Calculated properties

Compound  Symmetry  System  Method  Remark  Result  measured
In3Te2  R-3m  -  r2SCAN, from the Fermi surface  -  average Drude plasma frequency 2.13 eV  -
Bi4GeS4  P-3m1, no. 164  -  r2SCAN+D4  -  total magnetic moment per atom 0.00 Bohr magnetons per atom  -
CrO(PO4)  P4/n, no. 85  -  r2SCAN+U+rVV10  -  bulk modulus B 55 GPa  -
Gd4Mo4O11  Pbam, no. 55  -  r²SCAN  -  theoretical density 8.02 g/cc; energy relative to competing phases -43 meV atom⁻¹; atomization energy per atom 6.57 eV atom⁻¹  -
Pr2C2H  C2/c, no. 15  -  r²SCAN  -  volume per atom 18.3 A^3/atom  -
Cs3GeTe3  C2/c, no. 15  -  Boltzmann equation in r2SCAN  -  ratio of coherence conductivity κc to total lattice thermal conductivity κL at room temperature (BTE with the r2SCAN functional) 51.00 %; κL anisotropy (max/min) at room temperature from the r²SCAN phonon BTE 1.76; lowest directional κL at room temperature (r2SCAN, phonon BTE) 0.17 W/m·K; average phonon broadening relative to mode frequency at room temperature from the BTE with the r2SCAN functional 5.62 %; directionally averaged lattice contribution to the thermal conductivity at room temperature (DFT, r2SCAN) 0.22 W/m·K  -
NdFe2P2  I4/mmm  -  r2SCAN+DMFT at 600 K with a fixed double counting  with mostly assumed scattering  κe(600 K) from paramagnetic DMFT 25.8 W/m·K  -
Ca2MnS3  Pnma, no. 62  -  HSE  -  theoretical energy band gap 2.99 eV  -
Ba3ReN4  Pmn2_1, no. 31  -  r2SCAN, from the Fermi surface  -  average Drude plasma frequency 0.46 eV  -
BaLaAlO4  P2_12_12_1, no. 19  -  r2SCAN+rVV10  -  theoretical density 5.90 g/cc; energy relative to competing phases -13 meV atom⁻¹; atomization energy per atom 6.56 eV atom⁻¹  -
SrMg4Pd  Pmma  -  r²SCAN  -  plasma frequency anisotropy ωp,mid/ωp,max along the principal axes 0.95; planar-surface αs 25 %; visible light transmission (VLT) at 10 nm film thickness 33 %; plasmonic FOM (−Re ε/Im ε) at 300 nm 0.98; optical reflectance for 300 nm light 55 %; difference in %R between polarizations (λ = 300 nm) 9 points  -
Ni4AlGe3  R3, no. 146  -  r²SCAN  -  volume per atom 12.4 A^3/atom  -
In7GaP8  F-43m  (110) surface  r2SCAN+rVV10  -  surface formation energy 0.85 J m-2  -
Lu2CdO4  Pnma, no. 62  temperature: 300  r²SCAN  -  c-axis κ_lat at room temperature from first-principles Boltzmann transport (r²SCAN) 0.92 W/m·K  -
Ti3AlN  Pm-3m, no. 221  -  r²SCAN  -  total magnetic moment per atom 0.00 Bohr magnetons per atom  -
HgCdO2  C2/m  -  r2SCANh  -  volume per atom 16.0 A^3/atom  volume 15.04 Å³/atom (diffraction)
Ba4RhO6  I4/mmm, no. 139  -  r²SCAN  -  volume per atom 17.5 A^3/atom  -
ilmenite-type ZnTiO3  R-3, no. 148  -  Boltzmann equation in r2SCAN  -  ratio of coherence conductivity κc to total lattice thermal conductivity κL at room temperature (BTE with the r2SCAN functional) 9.00 %; κL anisotropy (max/min) at room temperature from the r²SCAN phonon BTE 1.23; lowest directional κL at room temperature (r2SCAN, phonon BTE) 5.23 W/m·K; average phonon broadening relative to mode frequency at room temperature from the BTE with the r2SCAN functional 3.20 %; directionally averaged lattice contribution to the thermal conductivity at room temperature (DFT, r2SCAN) 6 W/m·K  -
BaLaCuTe3 (101)  Pnma, no. 62  -  r²SCAN  -  ionisation energy 4.84 eV  -
GaTaBr8  Cmcm, no. 63  -  r2SCAN with the gap of HSE06, with independent particles  -  film k at 193 nm 0.48; index of refraction of the film at 193 nm 1.97  -
Ca9Fe2N8  C2/m, no. 12  -  r²SCAN  -  volume per atom 17.1 A^3/atom  -
chalcopyrite CdSiAs2  -  -  PBEsol, with HSE06's band energies  -  percentage of n-type resistivity due to acoustic-phonon scattering, rounded to the nearest 5% 5 %; electron transport relaxation time τe 230 fs; electron mobility along the highest-mobility axis (full matrix elements) 5000 cm²/(V s); thermopower magnitude at an electron density of 10¹⁸ cm⁻³ from the same model 170 μV/K; electron density-of-states effective mass (HSE06) 0.09 m0; μe ⊥ c (tetragonal, trigonal or hexagonal) 4100 cm²/(V s)  -
Heusler MgNi2Sb  -  -  derived from Eliashberg theory (on r2SCAN's linear response, with PBEsol's spin-orbit correction)  -  defect-free depairing current density jdp 12.95 MA/cm²  -
SrBi2O4  C2/m, no. 12  -  r2SCAN+rVV10  -  theoretical density 7.61 g/cc; energy relative to competing phases -24 meV atom⁻¹; atomization energy per atom 4.54 eV atom⁻¹  density 7.392 g/cm³ (from XRD lattice parameters)